Calculated properties

La4PdNiO8 (C2/m), at 3 GPa
functional: DFT-PBE
remark: not the ground state
magnetic moment: 0.09 μ_B/atom

InBAsSb (R3m)
functional: DFT-PBE
density: 5.621 g/cm3
⟨d_NN⟩: 2.296 Å
length of lattice vector a: 4.027 Å
unit-cell edge length c: 20.34 Å
mean B-site bond distance (CN = 4): 2.345 Å

dicalcium plumbide (Fm-3m)
functional: DFT-r2SCAN
density: 4.353 g/cm3
⟨d_NN⟩: 3.290 Å
length of lattice vector a: 7.597 Å
mean Ca-site bond distance (CN = 4): 3.290 Å

SiGe3 (P-6m2)
functional: DFT-HSE06
calculated band gap E_g: 0.73 eV

Pb7S4Se3 (R-3m), [0001] axis strained uniaxially by +0.75%
functional: DFT-PBE
mean atomic volume: 28.4 Å³ per atom

α-beryllium dichloride (Ibam), (100) biaxial strain, ε = -1%
functional: r2SCAN+D3(BJ)
wavenumber of the lowest-lying optical phonon at the Brillouin zone centre (negative if imaginary): 75.06 cm⁻¹

chromic bromide, 2D sheet
functional: DFT (LDA)
wavenumber of the lowest-lying optical phonon at the Brillouin zone centre (negative if imaginary): 69.48 cm⁻¹

rhombohedral BiFeO3 (R3c)
functional: DFT (LDA)
remark: not the ground state
magnetic moment: 0.81 μ_B/atom
experiment: BiFeO3 (perovskite): saturation moment per atom = 0.01 μB (in a saturating field, 5 K, weak ferromagnetism of canted antiferromagnet, epitaxial film, SQUID magnetometry)

CoNiSi (F-43m)
functional: DFT-PBEsol
N(E) within ~0.2 eV of E_F: 1.542 states/eV per atom
average electron speed at the Fermi level: 1.946 10⁵ m/s
degree of spin polarisation around E_F: -60.68 %
VRH shear modulus G: 15.81 GPa
C11: 195.0 GPa
C12: 167.7 GPa

lanthanum copper oxysulfide (P4/nmm)
functional: PBE+U
mean atomic volume: 17.6 Å³ per atom
experiment: volume = 17.00 Å³/atom (diffraction)

TlAlPAs (P3m1), lattice fixed to that of InAlPAs
functional: RPBE
calculated band gap E_g: 0.00 eV

Ge2Bi2Se2Te3 (Cm)
functional: TPSS
remark: doubtful: it includes the strain energy of another functional's geometry
E_form: -0.19 eV atom⁻¹

MnGa intermetallic (P213)
functional: r2SCAN+rVV10
N(E) within ~0.2 eV of E_F: 0.517 states/eV per atom
degree of spin polarisation around E_F: -66.83 %
largest single-site spin moment (m_max): 3.304 μB

BaPd2PAs (P4mm), +3% shear strain between [001] and [100]
functional: revPBE
calculated band gap E_g: 0.00 eV

InGaAs2 (Cm), +0.8% uniaxial strain along [010]
functional: PET-OMat-S+D3(BJ) (machine-learned potential)
mean atomic volume: 25.8 Å³ per atom

calcium zinc antimonide (CaZn2Sb2) (P-3m1), P = 4 GPa
functional: SCAN
N(E) within ~0.2 eV of E_F: 0.031 states/eV per atom

rocksalt calcium monoselenide
functional: DFT (LDA)
mean atomic volume: 24.3 Å³ per atom

cesium bismuth tantalum chloride (Cs4BiTaCl12) (R-3m), (0001) biaxial strain, ε = +1%
functional: WC
remark: doubtful
CBM effective mass: 4.46 m0

barium indium oxide (Pmm2)
functional: DFT-PBEsol
density: 6.485 g/cm3
⟨d_NN⟩: 2.200 Å
length of lattice vector a: 4.111 Å
b-axis lattice constant: 8.577 Å
unit-cell edge length c: 4.244 Å
minimum nearest-neighbour distance for In: 2.037 Å

ordered Sn0.5Si0.5O2 (P2), [010] axis strained uniaxially by -1.5%
functional: DFT-PBE
calculated band gap E_g: 2.20 eV

lead zirconate titanate 50/50 (P4mm)
functional: DFT-r2SCAN
calculated band gap E_g: 2.80 eV

In3AlPAs3 (P3m1)
functional: DFT-r2SCAN
wavenumber of the lowest-lying optical phonon at the Brillouin zone centre (negative if imaginary): 38.32 cm⁻¹

ruthenium cobalt nickel silicide (RuCoNiSi6) (P3m1), (10-10) biaxial strain, ε = +0.5%
functional: DFT-PBEsol
calculated band gap E_g: 0.00 eV

dimagnesium silicate (Fd-3m)
functional: HSE06@PBE
calculated direct gap E_g,dir: 6.957 eV
experiment: Mg2SiO4 (forsterite, Pnma): band gap = 8.7 eV (300 K, normal-incidence specular reflectance)

Cu2Sb-type manganese aluminum germanide (P4/nmm), [001] axis strained uniaxially by -2%
functional: DFT-PBEsol
magnetic moment: 0.56 μ_B/atom
experiment: unstrained MnAlGe (Cu2Sb type, P4/nmm): saturation moment per atom = 0.567 μB

Bi2FeAlO6 (R3), +1.5% biaxial strain in the (0001) plane, other dimensions held
functional: DFT-PBE
⟨d_NN⟩: 2.009 Å
smallest first-neighbour distance of oxygen: 1.907 Å
d_max from O to its first coordination shell: 2.040 Å

PdFe2 intermetallic (Fmmm)
functional: PET-OMat-S (machine-learned potential)
wavenumber of the lowest-lying optical phonon at the Brillouin zone centre (negative if imaginary): 120.7 cm⁻¹

gallium monosulfide (R-3m), (0001) biaxial strain, ε = +1.2%
functional: DFT (LDA)
wavenumber of the lowest-lying optical phonon at the Brillouin zone centre (negative if imaginary): 72.99 cm⁻¹

4H-Ge (P63/mmc)
functional: PET-OMat-S (machine-learned potential)
remark: without LO-TO splitting
top zone-centre optical mode: 277 cm⁻¹
experiment: Ge (diamond, Fd-3m): highest zone-centre phonon = 300.7 cm⁻¹ (single crystal, 298 K, Raman scattering)

ScBN2 (R3m)
functional: r2SCAN+rVV10
mean atomic volume: 10.0 Å³ per atom

lithium strontium indium telluride (Li3SrInTe4) (P-43m)
functional: SevenNet-0+D3(BJ) (machine-learned potential)
E_form: -0.71 eV atom⁻¹

hafnium zirconium titanium oxide (HfZrTi2O8) (C222), [001] axis strained uniaxially by +2.4%
functional: MACE-MPA-0 (machine-learned potential)
mean atomic volume: 13.3 Å³ per atom